DFT results

With GGA-PBEsol, we obtain for a Tl_Ga center (5-fold site) in Ba2CuGa3Al4 in C222 (1 in 9) a density of electronic states g(E) within roughly 0.4 eV on either side of the Fermi level of 0.366 states/eV per atom. With SOGGA, we obtain for a (11-20)-oriented SrIn2P2 surface in R-3m (8.2 Å film) (remark: doubtful: it includes the strain energy of another functional's geometry) a γ_surf of 0.78 J m⁻². With r²SCAN, we obtain for a freestanding sheet of SnGeS2Se2 in P21/m (4 layers) a hole eff. mass (directional harmonic avg.) of 0.446 m_0. Calculations on a (100) film of Ru3CoAl4 (about 8 Å thick ({110} on the underlying cubic axes), with Si for the outermost Al) with HSE06 yield a calculated bandgap of 0.00 eV. Calculations on Ca3Ag2Zn in P4/mmm with GGA-PBEsol yield a mean atomic volume of 24.0 Å³ per atom. Calculations on CeIrGe3 in I4mm with GGA-PBEsol yield a largest local magnetic moment (spin contribution) of 0.465 Bohr magnetons, a density of electronic states g(E) within roughly 0.4 eV on either side of the Fermi level of 1.977 states/eV per atom and a degree of spin polarisation around EF of 46.04 %. As measured, it has an ordered moment of 0.62 μB (for Ce, 1.5 K, powder neutron diffraction). Calculations on NaAg3Al2B2S8 in C2 with HSE06 (remark: doubtful: it includes the strain energy of another functional's geometry) yield an energy relative to the composition-weighted average of Ag2AlBS4 and Na2AlBS4 in their I-4 forms of 15.55 meV atom⁻¹. Calculations on Mn3Fe2Co6Ge in Imm2 with GGA-PBEsol yield a mean atomic volume of 11.2 Å³ per atom. With r2SCAN+D3(BJ), we obtain for a freestanding sheet of ordered GaSe0.5S0.5 in Cm (1 layer) a cleaving energy of 0.26 J m⁻². Calculations on Cs5AgO2Te in P4/mmm with PBE0 yield a calculated bandgap of 2.90 eV. With HSE06, we obtain for a H_i[0] center in zinc oxide in P3m1 (30-atom cell, O-rich) (remark: doubtful: it includes the strain energy of another functional's geometry) a formation enthalpy of 1.81 eV. Calculations on a (001)-oriented C54 RuAl2 surface (11.0 Å film) with r²SCAN yield a calculated bandgap of 0.00 eV. Experiment gives bulk RuAl2 (Fddd) a band gap of 0.3 eV (polycrystal, 95% dense, Arrhenius fit of resistivity above 500 K). With HSE06, we obtain for ScZrTi2P2 in I4mm a density of electronic states g(E) within roughly 0.4 eV on either side of the Fermi level of 0.526 states/eV per atom. With r²SCAN, we obtain for a V_S[0] center (site 1 of 4) in a sheet of Hf3PtS8 (36-atom cell) an IP of 6.26 eV. With PBEsol+SOC, we obtain for the (101) surface of Gd2O2Te in I4/mmm (3.7 Å film) a magnetic moment per atom of 2.78 Bohr magnetons per atom. Calculations on Te substituting for S in PdSO4 in C2/c (1 in 8) with HSE06 yield a calculated largest spacing between adjacent energy levels near the Fermi level of 3.089 eV and a calculated ε(lowest unoccupied) − ε(highest occupied) of 3.089 eV. With GGA-PBEsol, we obtain for a Zn_Fe center in Mn3FeAl4 in P4/mmm (1 in 4) a density of electronic states g(E) within roughly 0.4 eV on either side of the Fermi level of 0.699 states/eV per atom, a degree of spin polarisation around EF of -30.32 %, a M_tot per cell of 26.69 Bohr magnetons and a largest local magnetic moment (spin contribution) of 2.290 Bohr magnetons. With GGA-PBEsol, we obtain for Rb2PdSSe in Imm2 (remark: doubtful) a hole eff. mass (directional harmonic avg.) of 1.428 m_0. Calculations on a v_Pd[0] center (site 2 of 4) in Ta2VPd9 in P4/mmm (24-atom cell) with r²SCAN (remark: not the ground state; doubtful: the average over energy may be far from the value at the Fermi level itself, and can even change the other way) yield a density of electronic states g(E) within roughly 0.4 eV on either side of the Fermi level of 0.559 states/eV per atom. Calculations on a V_Mn[0] center (site 2 of 2) in manganese(II,III) oxide in I41/a (28-atom cell, O-rich) with GGA-PBEsol yield a formation enthalpy of -2.53 eV. With HSE12, we obtain for a freestanding sheet of LuH2Br an IP of 5.45 eV. Calculations on a La_Au[0] center in LaAuO3 in P21/m (30-atom cell, from the pure elements) with HSE06 yield a formation enthalpy of -6.73 eV. Calculations on an O_i[0] center in SrAuP in I-4m2 (30-atom cell, from the pure elements) with HSE06 (remark: doubtful: it includes the strain energy of another functional's geometry) yield a formation enthalpy of -2.59 eV. With LDA, we obtain for a neutral S vacancy (site 1 of 4) in Sn3PtS6Te2 in Cm (24-atom cell, from the pure elements) (remark: doubtful: it includes the strain energy of another functional's geometry) a formation enthalpy of 2.03 eV.